monoclinic Cd3LiO4Rb (space group Cm, monoclinic) by PBEsol → cell volume per atom 15 Å³/atom
rhombohedral Hg3Pb2Se5 (space group R3m, rhombohedral) by SevenNet-0 (machine-learned potential) → cell volume per atom 34 Å³/atom
orthorhombic Cs2Se (space group Fdd2, orthorhombic) by PBEsol → cell volume per atom 46 Å³/atom
inverse Heusler Mn2NiSn by PET-OMat-S (machine-learned potential) (remark: not the ground state) → cell volume per atom 14 Å³/atom
orthorhombic GeSi2Sn3 (space group Imm2, orthorhombic), (001) plane strained biaxially by -1.5% by PBE0-1/3 → cell volume per atom 27 Å³/atom
monoclinic CdCu2SSe3Si (space group Cm, monoclinic), uniaxially strained by +0.8% along [100] by PET-MAD-S 1.6+D3(BJ) (machine-learned potential) → cell volume per atom 21 Å³/atom
C40 CrSi2, (0001) plane strained biaxially by -0.5% by SCAN → cell volume per atom 11 Å³/atom [experiment: unstrained CrSi2 (P6422): volume = 12.02 Å³/atom (diffraction)]
trigonal Bi2PY3 (space group P-3m1, trigonal) by r2SCAN → cell volume per atom 28 Å³/atom
monoclinic AgGe2Li3O6 (space group P21, monoclinic) by SevenNet-0 (machine-learned potential) → cell volume per atom 12 Å³/atom
tetragonal Ge4IrPt (space group P4/mmm, tetragonal) by PBEsol → cell volume per atom 17 Å³/atom
rhombohedral O6PbRuSc2 (space group R3, rhombohedral), (0001) plane strained biaxially by +1% by HSE06 → cell volume per atom 13 Å³/atom
tetragonal AuCuSn (space group I4/mmm, tetragonal), uniaxially strained by +1.5% along [110] by r2SCAN → cell volume per atom 18 Å³/atom